First-principles data

Ga6AlP6As (space group R3m), at 2 GPa
functional: DFT (PBEsol)
calculated smallest direct gap: 1.369 eV

wurtzite LiBr (space group P63mc)
functional: GW (G₀W₀@PBE)
calculated smallest direct gap: 7.397 eV
experiment: LiBr (Fm-3m): band gap = 7.6 eV

SZn (space group P63mc), +2.4% uniaxial strain along [11-20]
functional: HSE06 hybrid DFT
calculated smallest direct gap: 3.304 eV
experiment: unstrained SZn (zinc blende, F-43m): band gap = 3.68 eV (direct, bulk)

Mg3N2 (space group P-3m1), +3% biaxial strain in the (11-20) plane
functional: r2SCANh
calculated smallest direct gap: 2.702 eV
experiment: unstrained Mg3N2 (Ia-3): band gap = 2.8 eV

MgPbHg2Te4 (space group I-42m)
functional: B3LYP
calculated smallest direct gap: 1.801 eV

AgAl2AuO4 (space group P-6m2)
functional: HSE06 hybrid DFT
calculated smallest direct gap: 2.779 eV

wurtz-kesterite Ag2S4SiZn
functional: HSE06 hybrid DFT
calculated smallest direct gap: 3.107 eV
experiment: band gap = 3.28 eV (monoclinic, direct)

CdGa2SnAs4 (space group I-42m)
functional: TPSSh
calculated smallest direct gap: 0.422 eV

ilmenite-type NiO3Ti
functional: vdW-DF-cx
calculated smallest direct gap: 1.059 eV

rock-salt KBr (space group Fm-3m), +3% uniaxial strain along [111], other dimensions held
functional: GW (G₀W₀@r2SCAN)
calculated smallest direct gap: 7.272 eV
experiment: unstrained KBr (Fm-3m): band gap = 7.6 eV

BInLi2S4 (space group I-4)
functional: DFT (PBEsol)
calculated smallest direct gap: 2.983 eV

C10H6O6 (space group C2/c)
functional: HISS
calculated smallest direct gap: 3.558 eV

AlBP2 (space group R3m)
functional: TASK
calculated smallest direct gap: 1.930 eV

Cu3InPbS4 (space group Ama2), on the lattice of BaCu3InS4
functional: HSE06 hybrid DFT
calculated smallest direct gap: 1.803 eV
median energy of the optical transitions: 5.119 eV

C14H14Cl2N2OZn (space group P-1), at 3 GPa
functional: DFT-LDA
calculated smallest direct gap: 1.730 eV

ordered In0.75Ga0.25P0.75As0.25 (space group Amm2)
functional: DFT (PBEsol)
calculated smallest direct gap: 0.145 eV